{"formula": "PbZnAc2", "sg": "Fm-3m, No. 225", "xc": "r2SCAN", "theoretical density [g cm⁻³]": 9.062, "mean nearest-neighbor separation [Å]": 3.510, "a-axis lattice constant [Å]": 8.106, "⟨d⟩ from the Pb site to its 8 NNs [Å]": 3.510}
{"formula": "InLi3", "sg": "I4/mmm, No. 139", "xc": "PBEsol", "theoretical density [g cm⁻³]": 3.145, "mean nearest-neighbor separation [Å]": 2.922, "a-axis lattice constant [Å]": 4.132, "c lattice constant [Å]": 8.388, "⟨d⟩ from the In site to its 12 NNs [Å]": 2.937}
{"formula": "InSc3Y2N6", "sg": "C2/m, No. 12", "xc": "PBE", "theoretical density [g cm⁻³]": 5.510, "mean nearest-neighbor separation [Å]": 2.279, "a-axis lattice constant [Å]": 5.772, "unit-cell parameter b [Å]": 9.923, "c lattice constant [Å]": 5.720, "angle β between the conventional lattice vectors a and c [degrees]": 109.8}
{"formula": "ReWS3Se", "sg": "P3m1, No. 156", "xc": "PBE+D3(BJ)", "theoretical density [g cm⁻³]": 8.370, "mean nearest-neighbor separation [Å]": 2.421, "a-axis lattice constant [Å]": 3.220, "c lattice constant [Å]": 12.05, "⟨d⟩ from the W site to its 6 NNs [Å]": 2.474}
{"formula": "Co2MgO3", "sg": "Imm2, No. 44", "xc": "PBE", "remark": "not the ground state", "theoretical density [g cm⁻³]": 4.424, "mean nearest-neighbor separation [Å]": 1.966, "a-axis lattice constant [Å]": 3.250, "unit-cell parameter b [Å]": 9.711, "c lattice constant [Å]": 4.523, "⟨d⟩ from the Co site to its 4 NNs [Å]": 1.975}
{"formula": "tantalum mononitride", "sg": "P63/mmc, No. 194", "xc": "PBE", "theoretical density [g cm⁻³]": 14.84, "mean nearest-neighbor separation [Å]": 2.242, "a-axis lattice constant [Å]": 2.918, "c lattice constant [Å]": 5.913, "⟨d⟩ from the Ta site to its 6 NNs [Å]": 2.242, "experiment": "a = 3.048, c = 4.918 Å (diffraction); TaN (phase not stated): density = 13.7 g/cm³ (bulk)"}
{"formula": "zinc orthosilicate phase II", "xc": "PBEsol", "theoretical density [g cm⁻³]": 4.648, "mean nearest-neighbor separation [Å]": 1.737, "a-axis lattice constant [Å]": 7.034, "c lattice constant [Å]": 6.437, "min. NN distance for Zn [Å]": 1.960, "experiment": "a = 7.007, c = 6.464 Å (diffraction structure refinement); Zn2SiO4 (willemite, R-3): density = 4.17 g/cm³ (X-ray density from cell)"}
{"formula": "Mo3Ti3C2O4", "sg": "P-3m1, No. 164", "xc": "r2SCAN", "theoretical density [g cm⁻³]": 6.973, "mean nearest-neighbor separation [Å]": 2.173, "a-axis lattice constant [Å]": 2.892, "c lattice constant [Å]": 17.08, "⟨d⟩ from the O site to its 6 NNs [Å]": 2.230}